* InTe (P63/mmc), temperature: 600, bands: hse06, doping: 19: Boltzmann transport with scattering in proportion to the density of states (r2SCAN's bands fitted to HSE06's, with spin-orbit coupling) Seebeck coefficient with 10¹⁹ electrons per cm³ at 600 K, with scattering in proportion to the density of states -274 μV/K, Seebeck coefficient with 10¹⁹ holes per cm³ at 600 K, with scattering in proportion to the density of states 208 μV/K
* cesium copper selenide (CsCuSe2) (#14), (10-2) facet: r2SCAN surface energy 0.2 J/m²
* double perovskite NbScBa2O6: HSE06 lattice thermal conductivity along a at 300 K by the Boltzmann equation in HSE06 6.60 W/(m K), lattice thermal conductivity along b at 300 K by the Boltzmann equation in HSE06 6.60 W/(m K), lattice thermal conductivity along c at 300 K by the Boltzmann equation in HSE06 6.60 W/(m K), free path beyond which half of the heat is carried at 300 K by the Boltzmann equation in HSE06 13.9 nm, mean lattice thermal conductivity with one isotope of each element at 300 K by the Boltzmann equation in HSE06 6.62 W/(m K), share of the heat-carrying phonons' scattering that is by four-phonon collisions at 300 K by the Boltzmann equation in HSE06 8.8 %
* V (Im-3m): Meep, on r2SCAN wire-grid extinction ratio at 248 nm 27.8 dB, wire-grid transmittance at 248 nm 68 %
* Sn2Ge2O7 (#2): r2SCAN+rVV10 net magnetic moment 0.0 μB per atom
* intermetallic Nd2Hg5 (#72): r2SCAN bulk modulus 64 GPa
* Cu2SiTe3 (#9): r2SCAN+rVV10 lattice thermal conductivity along a at 300 K by the Boltzmann equation in r2SCAN 7.17 W/(m K), lattice thermal conductivity along b at 300 K by the Boltzmann equation in r2SCAN 6.76 W/(m K), lattice thermal conductivity along c at 300 K by the Boltzmann equation in r2SCAN 6.99 W/(m K), free path beyond which half of the heat is carried at 300 K by the Boltzmann equation in r2SCAN 149.1 nm, mean lattice thermal conductivity with one isotope of each element at 300 K by the Boltzmann equation in r2SCAN 7.06 W/(m K), share of the heat-carrying phonons' scattering that is by four-phonon collisions at 300 K by the Boltzmann equation in r2SCAN 13.2 %
* sodium bismuth iron oxide (NaBi2FeO6) (#146): r2SCAN+U bulk modulus 113 GPa
* monoclinic NbAlO4 (#12): G0W0 from r2SCAN, with spin-orbit coupling where it matters, averaged at 300 K, over all directions mean electron mass by G0W0 1.58 mₑ
* lithium lutetium bromide (Li3LuBr6) (#5): HSE06 computed band gap 5.8 eV
* Li2Si2O5 (#37): r2SCAN shear modulus 53 GPa, Young's modulus 130 GPa [experiment: Young's modulus 122 GPa (polycrystal, 295 K, ultrasonic resonance); Li2Si2O5 (amorphous): shear modulus 30 GPa]
* chalcopyrite ZnSiAs2 (I-42d): r2SCAN density 4.71 g/cm³, energy above competing phases -106 meV/atom, cohesive energy 3.25 eV/atom [experiment: density 4.7 g/cm³ (chalcopyrite)]